Computed values

In2AlAs3 (I-4m2) by r2SCAN meta-GGA → lattice constant a 4.213 Å, lattice constant c 17.89 Å, density 5.036 g/cm³, mean distance to the nearest neighbour 2.556 Å, shortest distance from Al to its first shell of neighbours 2.489 Å, longest distance from Al to its first shell of neighbours 2.489 Å
ordered W0.25Mo0.75S2 (No. 44), +0.5% biaxial strain in the (010) plane by PBE+D3(BJ) → lattice constant a 3.166 Å, lattice constant b 24.12 Å, lattice constant c 5.483 Å, density 5.775 g/cm³, mean distance to the nearest neighbour 2.403 Å, shortest distance from S to its first shell of neighbours 2.402 Å
SnS2 (Fd-3m) by DFT (PBEsol) → lattice constant a 10.34 Å, density 4.390 g/cm³, mean distance to the nearest neighbour 2.570 Å [observed: SnS2 (P-3m1): density = 4.5 g/cm³ (288 to 298 K)]
manganese silicon nitride (No. 33), -1% biaxial strain in the (010) plane by r2SCAN meta-GGA → lattice constant a 5.184 Å, lattice constant b 6.506 Å, lattice constant c 5.024 Å, density 4.353 g/cm³, mean distance to the nearest neighbour 1.824 Å, shortest distance from N to its first shell of neighbours 1.731 Å [observed: MnSiN2 (orthorhombic wurtzite-derived (beta-NaFeO2 type), Pna21): a = 5.266, b = 6.519, c = 5.073 Å (295 K, Pna21 setting, synchrotron powder XRD, on the paper's own axes); unstrained MnSiN2 (β-NaFeO2 type, Pna21): density = 4.22 g/cm³ (directly measured, not X-ray)]
Co4B3 (No. 15) by DFT (PBEsol) → lattice constant a 6.241 Å, lattice constant b 4.845 Å, lattice constant c 7.566 Å, density 7.925 g/cm³, mean distance to the nearest neighbour 1.946 Å, β of the conventional cell 100.8 °
Ni7PtSi8 (No. 8), +1.5% uniaxial strain along [010] by DFT (PBE) → lattice constant a 11.33 Å, lattice constant b 6.844 Å, lattice constant c 5.234 Å, density 6.797 g/cm³, mean distance to the nearest neighbour 2.305 Å, shortest distance from Pt to its first shell of neighbours 2.383 Å
arsenic pentafluoride (No. 87), -1.6% biaxial strain in the (001) plane by PBE+D3(BJ) (remark: doubtful) → lattice constant a 6.430 Å
hcp Re (P63/mmc), +1% biaxial strain in the (11-20) plane by DFT (PBE) → lattice constant a 2.790 Å, lattice constant c 4.526 Å, density 20.45 g/cm³, mean distance to the nearest neighbour 2.753 Å, shortest distance from Re to its first shell of neighbours 2.753 Å, longest distance from Re to its first shell of neighbours 2.790 Å [observed: unstrained Re (hcp, P63/mmc): a = 2.761, c = 4.457 Å (300 K), density = 21 g/cm³ (293 K)]
TaNbCN (P4/mmm), +1.5% uniaxial strain along [001] by r2SCAN meta-GGA → lattice constant a 3.129 Å, lattice constant c 4.515 Å, density 11.27 g/cm³, mean distance to the nearest neighbour 2.212 Å, shortest distance from Nb to its first shell of neighbours 2.212 Å, longest distance from Nb to its first shell of neighbours 2.257 Å
SrSnO3 (Pm-3m), at 10 GPa by DFT (PBEsol) → lattice constant a 3.989 Å, density 6.654 g/cm³, mean distance to the nearest neighbour 2.160 Å [observed: SrSnO3 (perovskite, Pnma) at ambient pressure: density = 6.434 g/cm³ (from unit-cell volume)]
Al3Ni2Eu (No. 63) by PBE+U → lattice constant a 10.34 Å, lattice constant b 7.776 Å, lattice constant c 5.138 Å
lithium niobate (No. 12) by DFT (PBEsol) → lattice constant a 5.026 Å, lattice constant b 9.624 Å, lattice constant c 5.047 Å, density 4.110 g/cm³, mean distance to the nearest neighbour 1.968 Å, β of the conventional cell 101.8 ° [observed: LiNbO3 (R3c): density = 4700 kg/m³ (single crystal, trigonal 3m)]
NbYLa2O7 (No. 40) by DFT-LDA → lattice constant a 7.619 Å, lattice constant b 7.358 Å, lattice constant c 10.70 Å, density 6.332 g/cm³, mean distance to the nearest neighbour 2.096 Å
AgCu2Sn (Pm), +2.4% uniaxial strain along [001] by r2SCAN meta-GGA → lattice constant a 4.806 Å, lattice constant b 4.373 Å, lattice constant c 6.053 Å, density 9.235 g/cm³, mean distance to the nearest neighbour 2.670 Å, shortest distance from Cu to its first shell of neighbours 2.613 Å
Ta3CrV2C6 (No. 12), +0.8% biaxial strain in the (100) plane by DFT (PBEsol) → lattice constant a 9.881 Å, lattice constant b 3.086 Å, lattice constant c 8.639 Å, density 10.67 g/cm³, mean distance to the nearest neighbour 2.126 Å, shortest distance from Cr to its first shell of neighbours 2.100 Å
violarite (Ni2FeS4), -1.5% biaxial strain in the (111) plane by DFT (PBEsol) → lattice constant a 9.205 Å, density 5.138 g/cm³, mean distance to the nearest neighbour 2.126 Å, shortest distance from Fe to its first shell of neighbours 2.074 Å, longest distance from Fe to its first shell of neighbours 2.076 Å, strain normal to the (111) plane 1.698 % [observed: unstrained Ni2FeS4 (violarite, spinel type, Fd-3m): a = 9.464 Å (298 K, X-ray diffraction), density = 4.725 g/cm³ (298 K, X-ray diffraction)]